crystal	space group	functional	calculated bandgap [eV]	measured
Mg4PoSe3	Pmn21	G0W0 with spin-orbit coupling	3.4	-
Na₂Cu₂MgSi₂Se₆	#5	HSE06 hybrid DFT	2.7	-
FeGa₃	#136	HSE06 hybrid DFT	0.9	-
1T-ZrS₂	-	evGW0	2.1	band gap = 1.68 eV (1T octahedral layered)
La₄Mg₃O₉	#36	HSE06 hybrid DFT	5.1	-
Ca₂CO₄	#62	HSE06 hybrid DFT	7.2	-
Hg₂CdSe₂S	#36	r²SCAN+rVV10	0.1	-
α-Gd₂Si₂O₇	-	r2SCAN meta-GGA	4.2	-
Ca₁₂Gd₅AlTa₆O₃₆	#2	r2SCAN meta-GGA	4.3	-
AgCuBeSiTe₄	#82	HSE06 hybrid DFT	1.8	-
IrPSe	#198	HSE06 hybrid DFT	2.2	-
BaCuH	#194	r2SCAN meta-GGA	0.0	-
SrIr₂As₂	#154	r²SCANh	0.6	-
MgNiIn₄Al₄F₃₀	#2	DD-RSH-CAM with spin-orbit coupling	8.1	-
Ca₅Al₆V₄O₂₄	#98	HSE06 hybrid DFT	4.5	-
Na₃Sr₂NbO₆	#70	G0W0 with spin-orbit coupling	6.0	-